Within PBE, the hcp Cs(0001) surface (13.2 Å thick) is found to have a work function of 2.11 eV. When Cs (Im-3m) is measured, the work function is 1.94 eV (approximate, photoelectric threshold).
An isolated sheet of MoTe4W was studied in PBE, where its work function equals 4.42 eV.
Within revPBE, an isolated sheet of BrC2IY2 is found to have a work function of 4.37 eV.
Within r2SCAN+D3(BJ), an isolated sheet of HfPtSe3Te (No. 6) (1 monolayer) (remark: doubtful) is found to have a work function of 4.89 eV.
The (100) surface of B19 TiPt (Pmma) (6.9 Å film) was studied in PBEsol, where its work function equals 4.19 eV.
the Te(0001) surface (No. 152) (10.0 Å thick) was studied in LDA, where its work function equals 4.63 eV. In the lab, Te (P3121) shows a work function of 4.95 eV.
The (110) surface of HfTiSi4 (F222) (4.2 Å film) was studied in optB88-vdW, where its work function equals 3.51 eV.
Within PBE, the C2MoSi(11-20) surface (No. 160) (9.3 Å thick) is found to have a work function of 4.57 eV.